When InAu3O2 (space group Pmma, no. 51) is calculated with MACE-MPA-0 (machine-learned potential), the lowest optical phonon at the zone centre (negative if imaginary) is -39.73 cm⁻¹. We ran PBEsol on SnPb2Ge3 (space group I-4m2) (+1.5% uniaxial strain along [100]) and found that its lattice constant c is 18.66 Å, its density is 6.759 g/cm³, its mean distance to the nearest neighbour is 2.702 Å, its shortest distance from Ge to its first shell of neighbours is 2.672 Å, its longest distance from Ge to its first shell of neighbours is 2.737 Å and its mean transverse strain is -0.426 %. We ran rev-vdW-DF2 on Pb4SSe3 (space group Pmm2, no. 25) (remark: doubtful) and found that its mean electron effective mass is 0.14 electron masses. We ran HSE06@PBE on NaReS4 (space group I4_1/amd, no. 141) and found that its calculated smallest direct gap is 1.136 eV. When CoFe (space group Cmmm, no. 65) (-0.5% uniaxial strain along [001]) is calculated with PBEsol, the longest distance from Fe to its first shell of neighbours is 2.427 Å and the mean transverse strain is 0.168 %. When a two-dimensional structure of TiSnS4 (+3% biaxial strain in its plane) is calculated with PBE, the ionization potential is 6.62 eV. We ran HSE06@PBE on BaSrHf2O6 (space group P4/mmm, no. 123) (+1.6% biaxial strain in the (001) plane, other dimensions held) and found that its calculated band gap is 5.25 eV. We ran PBEsol on SiGe (space group Imm2, no. 44) (-2.25% biaxial strain in the (100) plane) and found that its lattice constant a is 3.988 Å, its lattice constant b is 11.51 Å, its lattice constant c is 5.424 Å, its density is 4.031 g/cm³, its mean distance to the nearest neighbour is 2.345 Å and its shortest distance from Ge to its first shell of neighbours is 2.369 Å. In experiments on Al (Fm-3m), the volume is 16.60 Å³/atom (diffraction). When alpha-aluminium is calculated with EAM (force field), the volume is 16.6 Å³ per atom. Experimentally, NiSi (Pnma) has a highest zone-centre phonon of 398 cm⁻¹ (film, Raman scattering at room temperature). We ran GFN1-xTB (tight binding) on B31 nickel monosilicide (remark: doubtful: it relaxed to a cell whose proportions differ from the given one's by over 8%; without LO-TO splitting) and found that its highest zone-center phonon frequency is 290 cm⁻¹. When Cd2MgS2Se (space group Imm2, no. 44) is calculated with PET-MAD-S 1.6 (machine-learned potential), the formation energy is -1.07 eV per atom. We ran PBEsol on Pb3In5 (space group C222, no. 21) and found that its density of states within about 0.2 eV of the Fermi level is 0.491 states/eV per atom. When wurtzite gallium(III) phosphide (+1.5% uniaxial strain along [1-100], other dimensions held) is calculated with PET-OMAD-S (machine-learned potential), the energy relative to the unstrained cell is 1.968 meV/atom and the uniaxial stress, positive in tension is 2.056 GPa. When SrCaPI (space group P4/mmm) is calculated with PET-MAD-S 1.6 (machine-learned potential), the lowest optical phonon at the zone centre (negative if imaginary) is -73.16 cm⁻¹. We ran RPBE on AuCuSn2 (space group R3) and found that its formation energy is 0.01 eV per atom. When GaAs (cubic, F-43m) is measured, the bulk modulus is 75 GPa. When NaCl-type gallium(III) arsenide is calculated with RPBE, the bulk modulus is 67 GPa. When GeMoS2Se2 (space group Cm) is calculated with PBE, the density of states within about 0.2 eV of the Fermi level is 0.377 states/eV per atom. We ran LDA on Sn6S5Se (space group Amm2) (-1% biaxial strain in the (001) plane) and found that its energy relative to the unstrained cell is 2.152 meV/atom and its mean in-plane stress, positive in tension is -1.519 GPa. We ran PBE+D3(BJ) on aluminium thiophosphate (space group P-42c, no. 112) (+2% biaxial strain in the (001) plane) and found that its lattice constant a is 5.804 Å, its lattice constant c is 8.433 Å, its density is 2.177 g/cm³, its mean distance to the nearest neighbour is 2.111 Å, its shortest distance from P to its first shell of neighbours is 2.077 Å and its longest distance from P to its first shell of neighbours is 2.077 Å. When ZrTaC2 (space group P4/mmm, no. 123) is calculated with PBE, the volume is 12.0 Å³ per atom. We ran PBE on In2NTe (space group R-3m, no. 166) and found that its density of states within about 0.2 eV of the Fermi level is 0.388 states/eV per atom and its mean Fermi velocity is 7.005 10⁵ m/s. When CuPt-ordered In2PAs is calculated with PET-OMAD-S+D3(BJ) (machine-learned potential), the formation energy is -0.13 eV per atom. As measured, GaSb (P63mc) has a band gap of 0.84 eV (nanostructure, monochromated valence EELS onset). We ran TPSS on wurtzite gallium(III) antimonide (space group P6_3mc, no. 186) (+3.6% biaxial strain in the (0001) plane) and found that its calculated band gap is 0.00 eV. When Na2Pd3Ni3Ge4 (space group P6/mmm, no. 191) (+0.5% uniaxial strain along [0001]) is calculated with PET-OMat-S (machine-learned potential), the energy relative to the unstrained cell is 0.166 meV/atom and the uniaxial stress, positive in tension is 0.647 GPa.